DFT results

We ran HSE06@PBE on W₃MoS₈ [P6̄m2] ((0001) in-plane biaxial strain of +2.4%) (remark: doubtful: the step to a band edge, which was taken from another method's bands, may not hold here) and found that its calculated E_gap is 1.04 eV. In the lab, Mo0.25W0.75S2 (alloy, P63/mmc) shows a band gap of 2.27 eV (1 layer, 300 K, scanning tunnelling spectroscopy).

When Sr₂HfRuO₆ [C2/m] is calculated with MACE-MPA-0 (machine-learned potential), the minimum optical phonon frequency ω_min at the Γ point (imaginary modes negative) is 55.54 cm^-1.

When In₂AlN₂As [P3m1] is calculated with PBEsol+D3(BJ), the ΔHf is -0.14 eV atom⁻¹.

We ran DFT (PBE) on ErAs [Fm-3m] and found that its cell volume per atom is 24.8 Å3/atom. Experimentally, ErAs (Fm-3m) has a volume of 23.54 Å³/atom (diffraction).

When TaNb2V3N6 [Pm] (-3% uniaxial strain along [010], other dimensions held) is calculated with PET-OMat-S (machine-learned potential), the total energy per atom referenced to zero strain is 18.73 meV atom⁻¹ and the uniaxial stress σ (positive in tension) is -20.94 GPa.

When Ta2O5 [I4/mmm] is calculated with PET-MAD-S 1.6 (machine-learned potential), the cell volume per atom is 18.7 Å3/atom. In experiments on Ta2O5 (Pmmm), the volume is 12.73 Å³/atom (diffraction).

We ran r²SCAN+D3(BJ) on InGa₃S₄ [P3m1] ((0001) in-plane biaxial strain of +2%, no out-of-plane cell relaxation) and found that its directional harmonic mean hole mass ⟨1/mh*⟩⁻¹ is 0.471 m_e, its total energy per atom referenced to zero strain is 7.139 meV atom⁻¹ and its mean in-plane stress σ∥ (positive = tensile) is 2.561 GPa.

When InGaSeTe [R3m] ((0001) in-plane biaxial strain of +1.5%) is calculated with PET-OMAD-S+D3(BJ) (machine-learned potential), the total energy per atom referenced to zero strain is 3.479 meV atom⁻¹ and the mean in-plane stress σ∥ (positive = tensile) is 1.256 GPa.

We ran DFT (PBE) on CoNiSi2 [P4/mmm] and found that its cell volume per atom is 11.0 Å3/atom.

We ran DFT (r2SCAN) on CrMo₂N₃ [P3̄m1] and found that its DOS within ~0.4 eV of EF is 0.604 states/eV per atom.

When GeSi₃ [P2/m] is calculated with GLLB-SC, the electron band mass is 0.27 m_e.

When Sr₂ScTaO₆ [P4/mmm] is calculated with PET-OMAD-S (machine-learned potential), the cell volume per atom is 13.1 Å3/atom.

When orthorhombic Ba2SiO4 [Pnma] (+1.5% biaxial strain in the (010) plane, other dimensions held) is calculated with DFT (PBEsol), the calculated E_gap is 4.72 eV.

When Ag₃PS₃ [R3c] is calculated with DFT (r2SCAN), the cell volume per atom is 21.1 Å3/atom.

When Cs2NaFeF6 [Fm-3m] is calculated with DFT (PBEsol), the unit cell dimension a is 8.700 Å, the density ρ is 4.626 g/cm^3, the average nearest-neighbor distance ⟨dNN⟩ is 2.233 Å, the shortest bond length from F to its first coordination sphere is 1.969 Å and the longest F–X distance (X = first-shell neighbor) is 1.969 Å. Experiment gives Cs2NaFeF6 (Fm-3m) a = 8.739 Å (diffraction).

We ran WC on monoclinic Ba₂BiTaO₆ ((100) in-plane biaxial strain of -1.5%) and found that its cell volume per atom is 15.4 Å3/atom.